Within DFT (PBEsol), ordered Mg0.75Zn0.25Se0.25Te0.75 (space group R3m, No. 160) is found to have a bulk modulus of 41 GPa.
CsRbIn2Cl6 (space group Cm) was studied in r2SCAN meta-GGA, where its bulk modulus equals 8 GPa.
LuTaN2 (space group P63/mmc) was studied in HSE06 hybrid DFT, where its bulk modulus equals 279 GPa.
Within DFT (PBEsol), Fe2NiPd intermetallic (space group Cmmm, No. 65) is found to have a bulk modulus of 205 GPa.
Co4Zn intermetallic (space group I4/m, No. 87) was studied in PET-OMat-S (machine-learned potential), where its bulk modulus equals 172 GPa.
Within DFT (PBEsol), ordered LiNbSe1.5Te0.5 (space group P3m1, No. 156) is found to have a bulk modulus of 68 GPa.
Within DFT (PBEsol), Ca3ZnAl3Ge2 (space group P-62m) is found to have a bulk modulus of 61 GPa.
LiSr2NTe (space group P4/mmm, No. 123) was studied in SevenNet-l3i5 (machine-learned potential), where its bulk modulus equals 47 GPa.
Ba2PtH4 (space group I4/mmm) was studied in PET-OMAD-S (machine-learned potential), where its bulk modulus equals 36 GPa.
RbK2Cu3As2 (space group R-3m) was studied in DFT-LDA, where its bulk modulus equals 33 GPa.
Within PET-OMAD-S (machine-learned potential), calcium iridium gallium silicide (CaIrGaSi) (space group R3m, No. 160) is found to have a bulk modulus of 86 GPa.
Within DFT (PBEsol), MgZn4Se5 (space group R3m) is found to have a bulk modulus of 61 GPa.
AlGeSb (space group R-3m, No. 166) was studied in DFT (PBEsol), where its bulk modulus equals 54 GPa.
Within DFT (PBEsol), B2 BeTi is found to have a bulk modulus of 131 GPa.
Within r2SCAN meta-GGA, calcium yttrium cobalt germanide (CaYCo2Ge2) (space group P-3m1, No. 164) (remark: doubtful: it relaxed to a cell whose proportions differ from the given one's by over 8%) is found to have a bulk modulus of 87 GPa.
Ru3Rh intermetallic (space group Pm-3m, No. 221) was studied in PET-OMAD-S (machine-learned potential), where its bulk modulus equals 310 GPa.
NbZr4TiN6 (space group P4mm) was studied in DFT (PBEsol), where its bulk modulus equals 278 GPa.
Within PET-OMat-S (machine-learned potential), Ag2IrNiCu2Al2 (space group P-4m2, No. 115) is found to have a bulk modulus of 141 GPa.
strontium gold phosphide (SrAu2P) (space group I-4m2, No. 119) was studied in PET-OMat-S (machine-learned potential), where its bulk modulus equals 68 GPa.
Within MACE-MPA-0 (machine-learned potential), TaTiGe2Si2 (space group C2/m, No. 12) is found to have a bulk modulus of 139 GPa.
V3Ag intermetallic (space group Cmmm, No. 65) was studied in PET-OMAD-S (machine-learned potential), where its bulk modulus equals 160 GPa.
MoAg3 intermetallic (space group Pmmm, No. 47) was studied in PET-OMat-S (machine-learned potential), where its bulk modulus equals 116 GPa.
Zr3Co6AlIn2 intermetallic (space group Immm, No. 71) was studied in DFT (PBEsol), where its bulk modulus equals 171 GPa.
Within PET-OMat-S (machine-learned potential), Nb6RhGa intermetallic (space group Pm-3, No. 200) is found to have a bulk modulus of 168 GPa.
Within PET-OMAD-S (machine-learned potential), AgGaO2 (space group C2/m) is found to have a bulk modulus of 148 GPa. In experiments on AgGaO2 (3-layer polytype, R-3m), the bulk modulus is 169 GPa (powder, synchrotron XRD to 9.7 GPa).
YCuZn intermetallic (space group Cmcm, No. 63) was studied in DFT (PBEsol), where its bulk modulus equals 86 GPa.
ordered Nb2In0.5Ga0.5C (space group P-6m2, No. 187) was studied in MACE-MPA-0 (machine-learned potential), where its bulk modulus equals 162 GPa.
MoRhAl (space group I4mm) was studied in PET-OMat-S (machine-learned potential), where its bulk modulus equals 204 GPa.
Within MACE-MPA-0 (machine-learned potential), ordered PdIn0.5Al0.5 (space group P4/mmm, No. 123) is found to have a bulk modulus of 120 GPa.
Ti2AlSn intermetallic (space group I-4m2, No. 119) was studied in PET-OMat-S (machine-learned potential), where its bulk modulus equals 109 GPa.
Within Stillinger-Weber (force field), ZnHg2TeSSe (space group P21, No. 4) is found to have a bulk modulus of 59 GPa.
CuHg2GaSeS3 (space group P1, No. 1) was studied in PET-OMAD-S (machine-learned potential), where its bulk modulus equals 65 GPa.